First-principles data

When rhombohedral Pb1 Se2 Sn1 [R3̄m, rhombohedral] is calculated with DFT-PBEsol, the calculated density is 7.379 g/cc, the mean nearest-neighbour distance is 2.992 Å, the lattice parameter a is 4.253 Å, the c is 20.86 Å and the average distance from the Se site to its 6 nearest neighbors is 3.009 Å. When rhombohedral As1 B1 In1 P1 [R3m, rhombohedral] is calculated with DFT-PBEsol, the enthalpy of formation is 0.13 eV atom⁻¹. When monoclinic Ge1 Ni3 Pd1 Si3 [Pm, monoclinic] is calculated with DFT (r2SCAN), the average distance from the Pd site to its 10 nearest neighbors is 2.608 Å. When brucite MgH₂O₂ (shear strain of +2.25% between the [0001] and [11̄00] directions) is calculated with MACE-MPA-0+D3(BJ) (machine-learned potential), the lowest ω_opt(Γ) (< 0 if imaginary) is 279.7 cm⁻¹. We ran DFT-PBEsol on orthorhombic Co3 Pd1 [Imm2, orthorhombic] (moments aligned ferromagnetically) and found that its lattice parameter a is 2.568 Å, its lattice parameter b is 8.193 Å, its c is 4.394 Å, its calculated density is 10.17 g/cc and its mean nearest-neighbour distance is 2.481 Å. When orthorhombic ordered Zr₀.₅Ti₀.₅Si [Pmn2₁, orthorhombic] is calculated with rev-vdW-DF2, the D(E) averaged from about 0.2 eV below to about 0.2 eV above E_F is 0.290 states/eV per atom. We ran DFT-PBEsol on monoclinic Hf2 O8 Ti1 V1 [Pm, monoclinic] (+1.5% (010) biaxial strain) and found that its largest single-site spin moment (m_max) is 0.922 μ_B, its total energy per atom referenced to zero strain is 5.234 meV/atom and its half-trace of the in-plane stress tensor (compression negative) is 3.205 GPa. When La1 Pb3 (Pm-3m) is measured, the volume is 30.16 Å³/atom (diffraction). We ran CHGNet 0.3.0 (machine-learned potential) on cubic La1 Pb3 [Pm3̄m, cubic] and found that its volume is 30.9 A^3/atom. We ran DFT-PBE on rock-salt TiN [Fm-3m] (+2.25% biaxial strain in the (001) plane, other dimensions held) and found that its mean nearest-neighbour distance is 2.124 Å, its smallest first-neighbour distance of nitrogen is 2.124 Å and its d_max from N to its first coordination shell is 2.171 Å. We ran MACE-MPA-0 (machine-learned potential) on tetragonal Fe1 Ru3 Si2 Zn2 [I4mm, tetragonal] and found that its G_Hill is 79.10 GPa, its Young's modulus (Voigt–Reuss–Hill average) is 206.3 GPa, its elastic modulus C11 is 288.5 GPa, its elastic modulus C12 is 111.8 GPa, its elastic modulus C13 is 134.8 GPa and its elastic modulus C33 is 243.3 GPa. When monoclinic Ge1 Pt1 Si3 Ti3 [Pm, monoclinic] is calculated with PET-OMat-S (machine-learned potential), the volume is 16.2 A^3/atom. When Mo3WS8 [Imm2] is calculated with GFN1-xTB (tight binding) (remark: doubtful: it relaxed to a cell whose proportions differ from the given one's by over 8%), the CBM effective mass is 0.83 m0. We ran GW (G0W0@PBE) on rhombohedral In1 Sb1 Se2 Te1 [R3m, rhombohedral] (-2% (0001) biaxial strain) (remark: doubtful: the step to a band edge, which was taken from another method's bands, may not hold here) and found that its computed energy band gap is 0.30 eV. When Na3BiO4 [Cmmm] (-0.8% biaxial strain in the (001) plane) is calculated with DFT-PBEsol, the lowest ω_opt(Γ) (< 0 if imaginary) is 48.15 cm⁻¹. We ran DFT (r2SCAN) on NaBiZr2O6 [R3] (-2% biaxial strain in the (10-10) plane) and found that its c is 14.12 Å, its calculated density is 6.367 g/cc, its mean nearest-neighbour distance is 2.105 Å, its smallest first-neighbour distance of zirconium is 2.016 Å, its d_max from Zr to its first coordination shell is 2.205 Å and its strain along the (101̄0) plane normal is 1.467 %. Experiment gives HInO2 (Pmn21) a = 3.27, b = 4.56, c = 5.26 Å (diffraction, on the paper's own axes). Experiment gives HInO2 (Pmn21) at ambient pressure a density of 6.25 g/cm³ (X-ray density). We ran DFT-PBE on HInO2 [Pmn21] (at 10 GPa) and found that its lattice parameter a is 3.258 Å, its lattice parameter b is 4.500 Å, its calculated density is 6.385 g/cc, its mean nearest-neighbour distance is 1.421 Å and its average distance from the In site to its 6 nearest neighbors is 2.167 Å. When rhombohedral Pb3 Si1 [R3m, rhombohedral] is calculated with MACE-MPA-0 (machine-learned potential), the G_Hill is 5.83 GPa, the Young's modulus (Voigt–Reuss–Hill average) is 16.57 GPa, the elastic modulus C11 is 43.62 GPa, the elastic modulus C12 is 28.82 GPa, the elastic modulus C13 is 30.38 GPa and the elastic modulus C33 is 45.28 GPa. When rhombohedral ordered Sn₁.₅Ge₁.₅N₄ [R3̄m, rhombohedral] (+0.75% (0001) biaxial strain) is calculated with PBE+D3(BJ), the CBM effective mass is 0.12 m0. When CaSe (Fm-3m) is measured, the band gap is 3.85 eV (NaCl type, single crystal, 2 K, indirect, X conduction band to Gamma valence band). We ran HSE06@PBE on NaCl-type calcium selenide and found that its computed energy band gap is 3.09 eV. When trigonal Hf1 N6 Ti2 W3 [P3m1, trigonal] (-1% (0001) biaxial strain) is calculated with vdW-DF, the computed energy band gap is 0.00 eV. We ran AM05 on InAl3N4 [P3m1] and found that its computed min. direct gap is 1.348 eV. When a 2D form of tin selenide (using the GeSe cell parameters) is calculated with HSE06@PBE, the electron affinity χ is 3.00 eV. When BaHfTi2O7 [Imma] (at 8 GPa) is calculated with DFT (r2SCAN), the computed min. direct gap is 3.080 eV. When hexagonal Cu4 Ge2 Zr3 [P6̄2m, hexagonal] ([11̄00] axis strained uniaxially by +1%) is calculated with DFT-PBEsol, the volume is 15.6 A^3/atom. When cubic ordered Sc₀.₇₅In₀.₂₅N [Pm3̄m, cubic] is calculated with DFT (r2SCAN), the lowest ω_opt(Γ) (< 0 if imaginary) is 165.9 cm⁻¹. We ran rev-vdW-DF2 on trigonal As1 Br1 Nb1 [P3m1, trigonal] and found that its D(E) averaged from about 0.2 eV below to about 0.2 eV above E_F is 0.790 states/eV per atom and its ⟨v_F⟩ is 3.236 10⁵ m/s. When trigonal Al5 In1 N5 Sb1 [P3m1, trigonal] ((0001)-plane biaxial strain: +2%, cell clamped out of plane) is calculated with PBE+D3(BJ), the computed energy band gap is 0.00 eV. We ran DFT-PBE on In2O3 [Pnma] (remark: doubtful: the gap is so narrow that the bands may be inverted) and found that its hole eff. mass (directional harmonic avg.) is 3.629 m0. In experiments on K (Im-3m), the volume is 75.62 Å³/atom (diffraction). When bcc potassium is calculated with PET-OMAD-S (machine-learned potential), the volume is 70.6 A^3/atom. We ran PET-OMat-S (machine-learned potential) on cubic Al2 Au1 Pd1 [Fm3̄m, cubic] and found that its volume is 15.4 A^3/atom. We ran DFT (LDA) on zinc aluminate spinel ((001)-plane biaxial strain: +2.4%, cell clamped out of plane) and found that its computed min. direct gap is 3.810 eV. When trigonal Al1 B1 Ga2 P4 [P3m1, trigonal] is calculated with PET-OMAD-S (machine-learned potential), the enthalpy of formation is -0.25 eV atom⁻¹.